Calculations on PdTe2 (space group Pa-3) with DFT-PBEsol yield a longitudinal sound velocity vl (polycrystalline) of 3.925 km s⁻¹, a S-wave velocity of the polycrystalline material of 1.829 km s⁻¹ and a ΘD (elastic) of 213.5 K. As measured, PdTe2 (trigonal CdI2 type, P-3m1) has a Debye temperature of 202 K (single crystal, calorimetric, thermal relaxation calorimetry).
Calculations on monoclinic In₃Ga₃Sb₅P (space group Cm) with PET-OMat-S+D3(BJ) (machine-learned potential) yield a longitudinal sound velocity vl (polycrystalline) of 3.799 km s⁻¹, a S-wave velocity of the polycrystalline material of 2.067 km s⁻¹ and a ΘD (elastic) of 220.4 K.
Calculations on monoclinic BaSr₂Pb₃Se₄S₂ (space group C2) with DFT-PBEsol yield a longitudinal sound velocity vl (polycrystalline) of 3.712 km s⁻¹, a S-wave velocity of the polycrystalline material of 2.081 km s⁻¹ and a ΘD (elastic) of 224.2 K.
With DFT-PBEsol, we obtain for monoclinic BaSr₂Pb₃SeS₅ (space group Cm) a longitudinal sound velocity vl (polycrystalline) of 3.950 km s⁻¹, a S-wave velocity of the polycrystalline material of 2.216 km s⁻¹ and a ΘD (elastic) of 242.9 K.
Calculations on orthorhombic ordered TaMo₀.₅W₁.₅ (space group Cmmm) with DFT-PBEsol yield a longitudinal sound velocity vl (polycrystalline) of 4.950 km s⁻¹, a S-wave velocity of the polycrystalline material of 2.526 km s⁻¹ and a ΘD (elastic) of 333.2 K.
With PET-OMAD-S (machine-learned potential), we obtain for cubic Ti₆PdCu (space group Pm3̄) a longitudinal sound velocity vl (polycrystalline) of 5.607 km s⁻¹, a S-wave velocity of the polycrystalline material of 2.966 km s⁻¹ and a ΘD (elastic) of 398.1 K.
With DFT-PBEsol, we obtain for monoclinic Ca₂Cu₃Ga (space group Cm) a longitudinal sound velocity vl (polycrystalline) of 4.357 km s⁻¹, a S-wave velocity of the polycrystalline material of 2.183 km s⁻¹ and a ΘD (elastic) of 276.3 K.
With DFT-PBEsol, we obtain for monoclinic Ti₂TaW₅ (space group C2/m) a longitudinal sound velocity vl (polycrystalline) of 4.739 km s⁻¹, a S-wave velocity of the polycrystalline material of 2.250 km s⁻¹ and a ΘD (elastic) of 300.3 K.
With DFT-PBEsol, we obtain for cubic ordered LaSe₀.₇₅S₀.₂₅ (space group Pm3̄m) a longitudinal sound velocity vl (polycrystalline) of 4.506 km s⁻¹, a S-wave velocity of the polycrystalline material of 2.420 km s⁻¹ and a ΘD (elastic) of 269.5 K.
With rigid-ion Morse (force field), we obtain for cubic BaCaGe₂O₆ (space group Fm3̄m) a longitudinal sound velocity vl (polycrystalline) of 7.464 km s⁻¹, a S-wave velocity of the polycrystalline material of 4.189 km s⁻¹ and a ΘD (elastic) of 618.3 K.
With SevenNet-0 (machine-learned potential), we obtain for cubic CaLaIr₂ (space group Fm3̄m) (remark: doubtful: the cell is unstable against strain in DFT) a longitudinal sound velocity vl (polycrystalline) of 3.313 km s⁻¹, a S-wave velocity of the polycrystalline material of 1.273 km s⁻¹ and a ΘD (elastic) of 154.1 K.
Calculations on Mn2WSi (space group Ama2) with DFT-PBEsol yield a longitudinal sound velocity vl (polycrystalline) of 6.321 km s⁻¹, a S-wave velocity of the polycrystalline material of 3.309 km s⁻¹ and a ΘD (elastic) of 480.7 K.
Calculations on Ta5NbIr2Ni4 (space group I4/mmm) with DFT-PBEsol yield a longitudinal sound velocity vl (polycrystalline) of 4.726 km s⁻¹, a S-wave velocity of the polycrystalline material of 2.230 km s⁻¹ and a ΘD (elastic) of 306.4 K.
Calculations on InGaAl2P2Sb2 (space group P2) with PBEsol+D3(BJ)+SOC yield a longitudinal sound velocity vl (polycrystalline) of 4.933 km s⁻¹, a S-wave velocity of the polycrystalline material of 2.677 km s⁻¹ and a ΘD (elastic) of 304.8 K.
Calculations on rock-salt calcia with PET-OMAD-S (machine-learned potential) yield a longitudinal sound velocity vl (polycrystalline) of 7.839 km s⁻¹, a S-wave velocity of the polycrystalline material of 4.705 km s⁻¹ and a ΘD (elastic) of 650.2 K. Measurements on CaO (Fm-3m) find a longitudinal speed of sound of 7.933 km/s (rock salt, 273 K, Hill average of single-crystal constants, ultrasonic pulse), a transverse speed of sound of 4.92 km/s (298 K) and a Debye temperature of 673 K (298 K, from elastic constants, sound velocities).
Calculations on Li2TaNb5O16 (space group P1) with DFT-PBEsol yield a longitudinal sound velocity vl (polycrystalline) of 5.707 km s⁻¹, a S-wave velocity of the polycrystalline material of 3.219 km s⁻¹ and a ΘD (elastic) of 473.5 K.